Calculated properties

Calculations on CuI in P-3m1 with DFT-HSE06 yield a theoretical smallest direct gap of 2.937 eV. In the lab, CuI (F-43m) shows a band gap of 3.1 eV (approximate value).
Calculations on cubic cesium tin bromide (+2% uniaxial strain along [110]) with HSE06@PBE yield a theoretical smallest direct gap of 1.217 eV.
With DFT-PBE, we obtain for wurtzite AlN in P63mc (+3.6% uniaxial strain along [11-20], other dimensions held) a theoretical smallest direct gap of 3.657 eV. Experimentally, unstrained AlN (wurtzite, P63mc) has a band gap of 6.2 eV (298 K).
With HSE06@PBE, we obtain for SrCaZr2O6 in No. 123 a theoretical smallest direct gap of 5.240 eV.
Calculations on K2Te in Fm-3m (+5.4% shear strain between [001] and [110]) with HSE06@PBE yield a theoretical smallest direct gap of 2.787 eV.
With DFT (LDA), we obtain for CuAu-ordered Ga2PAs in P-4m2 a theoretical smallest direct gap of 1.113 eV. Experiment gives GaP0.5As0.5 (alloy, F-43m) a smallest direct gap of 2.04 eV (polycrystal, 1e+17 carriers per cm³, 300 K, electroreflectance).
Calculations on WSeTe in No. 187 with DFT (LDA) yield a theoretical smallest direct gap of 0.726 eV.
Calculations on lead metavanadate in No. 62 (+3.6% shear strain between [001] and [010]) with DFT-PBEsol yield a theoretical smallest direct gap of 2.067 eV. In the lab, unstrained PbV2O6 (Pnma) shows a band gap of 2.6 eV.
With GW (G0W0@PBE), we obtain for monoclinic sodium hydroxide (-2% uniaxial strain along [100]) a theoretical smallest direct gap of 5.689 eV.
With DFT-PBEsol, we obtain for scheelite-type zirconium silicate (+2% biaxial strain in the (100) plane) a theoretical smallest direct gap of 4.208 eV.
With HSE06@PBE, we obtain for calcite calcium carbonate (+1.6% biaxial strain in the (0001) plane, other dimensions held) a theoretical smallest direct gap of 7.401 eV.
Calculations on W2Mo2S7Se in Pm (-3% uniaxial strain along [010]) with WC yield a theoretical smallest direct gap of 1.272 eV.
Calculations on In4GaAlP6 in No. 8 (+1.12% shear strain between [001] and [010]) with HSE06@PBE yield a theoretical smallest direct gap of 1.768 eV.
With DFT-HSE06, we obtain for silicon nitride in No. 176 (at 20 GPa, started as P63/m) a theoretical smallest direct gap of 6.211 eV. When Si3N4 (Fd-3m) at ambient pressure is measured, the band gap is 5.05 eV.
With DFT-r2SCAN, we obtain for Mg4GeSiO8 in No. 156 a theoretical smallest direct gap of 4.749 eV.
With HSE06@PBE, we obtain for WMo3Se2Te6 in P3m1 (+3% uniaxial strain along [1-100]) (remark: doubtful: the step to a band edge, which was taken from another method's bands, may not hold here) a theoretical smallest direct gap of 1.156 eV.